Simulation summary

## hexagonal Nb3In [#194]
rSCAN results
volume: 19.1 Å3/atom
measured: Nb3In (Pm-3n): volume 18.64 Å³/atom (diffraction)

## In4As3Sb [Pmm2]
PET-MAD-S 1.6 (machine-learned potential) results
volume: 29.9 Å3/atom